Computed values

With hybrid DFT (HSE06), we obtain for the N(S) defect (next to 3 Cd and 3 Pb) in Pb₂Cd₂SnS₅ [R-3m] (1 in 20) (remark: doubtful: the cells may differ in a second way, such as a distortion that only some of them made, so their differences needn't come from the stated change) a calculated widest gap near the Fermi level of 1.015 eV. With r2SCANh, we obtain for the Cl(F) defect in Tl₂GeF₆ [Fm-3m] (1 in 24) a calculated widest gap near the Fermi level of 5.564 eV and a calculated gap between filled and empty levels of 5.564 eV. Calculations on Cs₂LiYI₆ [Fm-3m] with hybrid DFT (HSE06) yield a calculated widest gap near the Fermi level of 4.033 eV and a calculated gap between filled and empty levels of 4.033 eV. With hybrid DFT (HSE06), we obtain for the C(N) defect in ZnTiN₂ [I-42d] (1 in 16) a calculated widest gap near the Fermi level of 1.290 eV, a calculated gap between filled and empty levels of 1.290 eV, a net spin moment of the cell of 1 μB and a largest spin moment on one atom of 0.426 μB. With TASK, we obtain for Cu2ZnSnS4 [Pmn21] a calculated widest gap near the Fermi level of 1.100 eV and a calculated gap between filled and empty levels of 0.774 eV. Calculations on the neutral Naᵢ defect in NaAgCl₆ [P-1] (32-atom cell) with r2SCAN+D3(BJ) yield a calculated widest gap near the Fermi level of 1.475 eV and a calculated gap between filled and empty levels of 0.000 eV. Calculations on Pd substituting for Ta in wolframite-type GaTaO4 [P2/c] (1 in 4) with HLE17 (remark: doubtful) yield a calculated widest gap near the Fermi level of 1.424 eV. As measured, undoped GaTaO4 (P2/c) has a band gap of 4.61 eV (powder, diffuse reflectance). With hybrid DFT (HSE06), we obtain for the neutral V(Y) defect in Y₃CuSiSe₇ [P6₃] (24-atom cell) (remark: doubtful: the moment doesn't fit the electron count, so bands are partly filled on this k-mesh) a calculated widest gap near the Fermi level of 1.953 eV, a calculated gap between filled and empty levels of 0.000 eV, a net spin moment of the cell of 1.167 μB and a largest spin moment on one atom of 0.376 μB. Calculations on the Rh(Si) defect in Si₂CN₄ [Aea2] (25% Rh) with hybrid DFT (HSE06) yield a calculated widest gap near the Fermi level of 2.543 eV, a calculated gap between filled and empty levels of 1.292 eV, a net spin moment of the cell of 1 μB and a largest spin moment on one atom of 0.463 μB. Calculations on ScZn₂SbO₆ [R3] with evGW0@r2SCAN yield a calculated widest gap near the Fermi level of 5.013 eV and a calculated gap between filled and empty levels of 5.013 eV. With DFT (r2SCAN), we obtain for Sn substituting for In (site 3 of 4) in In4AlP4As [Imm2] (1 in 12) a calculated widest gap near the Fermi level of 1.013 eV and a calculated gap between filled and empty levels of 0.000 eV. With DD-PBE0, we obtain for the La(Ta) defect in M-YTaO₄ (1 in 8) a calculated widest gap near the Fermi level of 3.404 eV, a calculated gap between filled and empty levels of 2.537 eV, a net spin moment of the cell of 2 μB and a largest spin moment on one atom of 0.544 μB. When undoped YTaO4 (C2/c) is measured, the band gap is 5.0 eV (transmittance). With HISS, we obtain for the As(P) defect in Tl₃PO₄ [P6₃] (1 in 4) a calculated widest gap near the Fermi level of 3.828 eV and a calculated gap between filled and empty levels of 3.828 eV. Calculations on the neutral Sᵢ defect in KVS₂O₈ [R-3] (36-atom cell) with r2SCANh (remark: doubtful) yield a calculated widest gap near the Fermi level of 1.280 eV. Calculations on LiAgGa₂S₄ [I-42m] with hybrid DFT (HSE06) yield a calculated widest gap near the Fermi level of 2.642 eV and a calculated gap between filled and empty levels of 2.642 eV. With DFT (r2SCAN), we obtain for InSnVBr₆ [P312] a calculated widest gap near the Fermi level of 1.482 eV and a calculated gap between filled and empty levels of 0.121 eV. Calculations on cubic Mg₂Ge with rSCAN yield a calculated widest gap near the Fermi level of 0.394 eV and a calculated gap between filled and empty levels of 0.394 eV. When it is measured, the band gap is 0.57 eV. Calculations on the As(P) defect in K₃CaHP₂O₈ [C2/m] (1 in 8) with mBEEF yield a calculated widest gap near the Fermi level of 5.679 eV and a calculated gap between filled and empty levels of 5.679 eV. With DFT-PBEsol, we obtain for S substituting for O (2-fold site) in In6TeO12 [R-3] (8.33% S) a calculated widest gap near the Fermi level of 0.590 eV and a calculated gap between filled and empty levels of 0.590 eV. With hybrid DFT (HSE06), we obtain for the Zn(Al) defect (next to 2 P and 2 Sb) in Ga₆Al₂P₇Sb [P1] (1 in 4) (remark: doubtful) a calculated widest gap near the Fermi level of 0.626 eV. Calculations on Ag substituting for Ca in K2NiF4-type Ca2SiO4 [I4/mmm] (1 in 10) with DFT (r2SCAN) yield a calculated widest gap near the Fermi level of 4.538 eV and a calculated gap between filled and empty levels of 0.000 eV. With TASK, we obtain for the Cr(Li) defect (3-fold site) in Li₂O [Pnma] (1 in 32) a calculated widest gap near the Fermi level of 2.807 eV and a calculated gap between filled and empty levels of 2.807 eV. Experimentally, undoped Li2O (Fm-3m) has a band gap of 8.0 eV (single crystal). Calculations on Sr substituting for Rb (site 3 of 3) in Rb3KZn2Sn2 [Pm] (1 in 12) with hybrid DFT (HSE06) yield a calculated widest gap near the Fermi level of 0.608 eV and a calculated gap between filled and empty levels of 0.000 eV. With DD-r2SCANH, we obtain for Fr₂CdTe₂ [Ibam] a calculated widest gap near the Fermi level of 3.023 eV and a calculated gap between filled and empty levels of 3.023 eV.